DFT results

TiBiFe2O6 [R3], at p = 1.5 GPa; PBEsol (remark: not the ground state); calculated energy band gap: 0.0 eV
Mg2AsI [R3m]; HSE06@PBE; calculated energy band gap: 1.5 eV
ordered GaTe0.5Se0.5 [P3m1]; r²SCAN+rVV10; calculated energy band gap: 0.5 eV; vs expt.: GaTe0.5Se0.5 (alloy, monoclinic, C2/m): band gap = 1.8 eV (nanostructure, photoluminescence)
ZrNbGe2Si2 [C2]; PBE; calculated energy band gap: 0.0 eV
InGaPAs [R3m]; r2SCAN; calculated energy band gap: 0.4 eV
ordered In0.5Al0.5N [P3m1]; PBEsol0; calculated energy band gap: 2.5 eV; vs expt.: In0.5Al0.5N (alloy, wurtzite, P63mc): optical gap = 2.56 eV (film, sputtered on sapphire, degenerate n-type 10^20-10^21 cm-3, Burstein-Moss shifted)
SnSSe, sheet, uniaxially strained by -2.4% along a shortest lattice vector; PBEsol; calculated energy band gap: 0.7 eV
AlIn2Ga3N6 [Cm], uniaxial strain ∥ [100]: +0.5%; HSE06@PBE; calculated energy band gap: 2.0 eV
BaPbZr2O6 [P4/mmm]; PBEsol; calculated energy band gap: 3.3 eV
Sn3SeTe2 [P-3m1]; PBE0 (remark: doubtful: the step to a band edge, which was taken from another method's bands, may not hold here); calculated energy band gap: 0.3 eV
CaMn2Sb2 [P-3m1], -2.4% biaxial strain in the (0001) plane, other dimensions held; PBEsol; calculated energy band gap: 0.0 eV
TaRu3C4 [Cmmm]; TPSS; calculated energy band gap: 0.0 eV
MgZn2O3 [Cm]; PBE+D3; calculated energy band gap: 1.6 eV; vs expt.: MgZn2O3 (alloy, P63mc): band gap = 3.99 eV (film, optical transmission)
ordered KIn1.5Ga1.5 [R3m]; r2SCAN; calculated energy band gap: 0.0 eV
CuNiO2 [Pmmm]; PBE; calculated energy band gap: 0.0 eV; vs expt.: CuNiO2 (phase not stated): band gap = 2.4 eV (sol-gel film, grain size 115 nm)
Hf3Al3C5 [P6_3/mmc]; PBE; calculated energy band gap: 0.0 eV
wurtzite CdTe; GW (G0W0 from PBE); calculated energy band gap: 1.4 eV; vs expt.: CdTe (P63mc): band gap = 1.47 eV (film, UV-Vis absorption)
Na2SnMoO6 [R-3]; HSE06; calculated energy band gap: 3.7 eV
Pb2ZnCl6 [I4/mmm]; HSE06@PBE; calculated energy band gap: 3.3 eV
Ga4AlNP4 [R3m]; r2SCAN; calculated energy band gap: 0.6 eV
LiCdPO4 [Pnma]; HSE06@PBE; calculated energy band gap: 5.1 eV
Rb2SnF6 [Fm-3m]; PBEsol; calculated energy band gap: 5.6 eV
HfZrGe2O8 [I-4], +2.25% biaxial strain in the (100) plane, other dimensions held; PBEsol; calculated energy band gap: 3.7 eV
fluorite-type CoSi2 [Fm-3m], -1.5% biaxial strain in the (110) plane; vdW-DF2; calculated energy band gap: 0.0 eV